formula & space group & system & method & result & lab value \\
\hline
InBi & P4/nmm & - & PBE+D3(BJ) & atomic volume 29.7 Å^3/atom & volume 29.88 Å³/atom (diffraction) \\
27R-SiC & R3m & +2% biaxial strain in the (0001) plane & Tersoff (force field) & energy difference ΔE with respect to the unstrained lattice 13.95 meV atom⁻¹; average of the two in-plane principal stresses (tension taken as positive) 10.99 GPa & - \\
MoSTe & - & free-standing 2D crystal, -2% in-plane biaxial strain & HSE06@PBE & theoretical E_gap 1.73 eV & - \\
ordered Ta0.5Nb0.5P & P-6m2, #187 & under an applied pressure of 8 GPa & PET-OMAD-S (machine-learned potential) & atomic volume 14.9 Å^3/atom & - \\
ordered Zr0.5Ti0.5O2 & Pmma, #51 & ε_[010] = +1.5%, uniaxial & r2SCAN & electron effective mass m* 0.78 m_0 & - \\
Al4HfGeSi2O14 & Cm, #8 & - & PBEsol & electron effective mass m* 0.49 m_0 & - \\
scheelite lanthanum orthoniobate & - & - & PBE & theoretical smallest direct gap 4.231 eV & LaNbO4 (C2/c): optical gap 4.35 eV (from a fit that allows for excitons, at an unstated temperature, by diffuse reflectance, on a powder) \\
Ca3NdMn4O12 & Pm & - & PBE+U & atomic volume 11.2 Å^3/atom & - \\